Crystal; Space group; Case; Method; Calculated bandgap energy [eV]; observed
Ca2LaNbO6; R3; +2% biaxial strain in the (0001) plane, other dimensions held; r2SCANh; 5.04; -
SrCaIr4Ge4; Cmmm; -; HISS; 0.00; -
RhPdCaP₂; I-4m2, tetragonal; on the lattice of CaPdNiP2; r2SCAN+SOC; 0.00; -
GaSnCsF₆; P1, triclinic; -1.2% uniaxial strain along [001]; LDA; 4.35; -
W₅Ti₂; R-3m, rhombohedral; -; WC; 0.00; -
PbSnGe₄S₂Te₄; Cm, monoclinic; +3% biaxial strain in the (001) plane; HSE06; 0.61; -
Y2OSeF2; R-3m; -; GW (G0W0 from r2SCAN); 4.35; -
PtNiNb; C2/c, monoclinic; +1.5% biaxial strain in the (001) plane; HSEsol; 0.00; -
MoZrSe₃Te; P3m1, trigonal; -; HSE03; 0.00; -
alpha-Si₃N₄; -; -; GW (G0W0 from r2SCAN); 6.55; optical gap = 5.6 eV (powder, diffuse reflectance edge)
GaCs₄I₅; I4, tetragonal; -; HSE06; 4.00; -
AlGa₂InSb₄; Amm2, orthorhombic; -; B3LYP; 1.03; -